Calculated properties

La2Ir3InSi4 in P-4m2, at a pressure of 1.5 GPa
functional: BEEF-vdW
remark: doubtful
density of states within about 0.2 eV of the Fermi level: 0.623 states/eV per atom

Ni2Ge3Si in Aem2
functional: MACE-MPA-0 (machine-learned potential)
remark: without LO-TO splitting
top optical phonon: 297 cm-1

Cu2SiS2Se in Imm2
functional: HSE06
theoretical band gap: 1.25 eV

YNi4SnAl2 in R-3m
functional: HSE06
density of states within about 0.2 eV of the Fermi level: 0.471 states/eV per atom

C9H6FNO3Te in P-1
functional: r²SCAN+D3(BJ)
remark: doubtful: two programs disagree under rVV10
mean electron mass: 3.10 m_e

1:2 ordered perovskite barium nickel niobate, ε_[11-20] = -2.25%, uniaxial
functional: LC-ωPBE
theoretical band gap: 9.42 eV

CoAuAg4Sn6 in P-3m1
functional: MACE-MPA-0 (machine-learned potential)
bulk modulus: 60 GPa

As2Te5 in C2/m, under biaxial strain of +2% in the (100) plane, other dimensions fixed
functional: vdW-DF2
density of states within about 0.2 eV of the Fermi level: 0.142 states/eV per atom

CuHf in Pm-3m
functional: WC
remark: doubtful
net moment: 0.00 μB/atom

LiHf3O6 in Cm
functional: PBEsol
volume: 12.0 Å³/atom

Co2Ag2Sn3 in Amm2
functional: r2SCAN
density of states within about 0.2 eV of the Fermi level: 0.607 states/eV per atom
spin polarisation near the Fermi level: -33.69 %
largest spin moment on one atom: 1.515 μB

inverse perovskite Ti3InN
functional: PBEsol
volume: 14.3 Å³/atom

Si4CSn3 in R3m
functional: SevenNet-0 (machine-learned potential)
elastic constant C44: 19.15 GPa
Poisson's ratio (Hill average): 0.411
Vickers hardness (empirical estimate): 1.575 GPa

Hf3ZrSe3Te5 in P3m1
functional: rev-vdW-DF2
energy of formation: -1.02 eV/atom

FePtNi4 in Cmmm
functional: SevenNet-0 (machine-learned potential)
lowest optical phonon at the zone centre (negative if imaginary): 108.8 cm⁻¹

AuAgS4 in P2/c, under biaxial strain of +3% in the (001) plane, other dimensions fixed
functional: HSE06
theoretical band gap: 1.24 eV

Ba2IrAu in R3m, -1.2% biaxial strain in the (0001) plane
functional: mTASK
mean Fermi velocity: 2.454 10⁵ m/s

InAl4AsPSb3 in P1, P1 chemical order, 80% hetero-pairs
functional: PBEsol
remark: doubtful
hole mass (harmonic mean over directions): 0.181 m_e

RuFeP4 in P2/m
functional: HSE06
remark: doubtful: the k-points may have missed a band edge, or a crossing of bands
theoretical smallest direct gap: 1.991 eV

Ag2CuSn9 in C2/m, on the lattice of Ag2CuIn9
functional: HISS+SOC
density of states within about 0.4 eV of the Fermi level: 0.337 states/eV per atom

TaW3Se6Te2 in P-6m2
functional: HSE06+D3(BJ)
remark: doubtful: the average over energy may be far from the value at the Fermi level itself, and can even change the other way
density of states within about 0.4 eV of the Fermi level: 0.226 states/eV per atom

InTaO4 in P21212
functional: PBEsol
volume: 12.2 Å³/atom
measured: InTaO4 (P2/c): volume 11.98 Å³/atom (diffraction)

LiBaSbICl5 in P1
functional: PET-OMat-S (machine-learned potential)
lowest optical phonon at the zone centre (negative if imaginary): 42.95 cm⁻¹

AuInS2 in Pna2_1
functional: PBEsol
median energy of the optical transitions: 4.388 eV

C11H12FIN4O3 in P1, at a pressure of 0.5 GPa
functional: HSE12s+SOC
mean electron mass: 1.59 m_e

C4H8N2O2Se in P-1, under biaxial strain of -1% in the (010) plane
functional: rVV10
energy relative to the unstrained cell: 0.171 meV/atom
mean in-plane stress, positive in tension: -0.277 GPa

ZnWO4 in I41/a
functional: HSE06
theoretical band gap: 3.62 eV

Y4PtAl3 in Pmm2
functional: PBEsol
theoretical band gap: 0.00 eV

CsTe in P-62m, at a pressure of 0.5 GPa
functional: r2SCAN
lattice constant a: 10.45 Å
lattice constant c: 6.674 Å
density: 4.112 g/cm³
mean distance to the nearest neighbour: 3.323 Å
mean distance from the Cs site to its 6 nearest neighbours: 3.874 Å

Ba3SrNb2O9 in P-3m1, +6.75% shear strain between [0001] and [11-20]
functional: mBJ
theoretical band gap: 3.71 eV

Mo2CrSi6 in C222
functional: TPSS
remark: doubtful: the gap is so narrow that the bands may be crossed or inverted
theoretical band gap: 0.13 eV

FeCo5Al4 in P4/mmm, at a pressure of 10 GPa
functional: PBEsol
lattice constant a: 2.779 Å
lattice constant c: 13.88 Å
density: 7.102 g/cm³
mean distance to the nearest neighbour: 2.399 Å
shortest distance from Al to its first shell of neighbours: 2.407 Å
longest distance from Al to its first shell of neighbours: 2.425 Å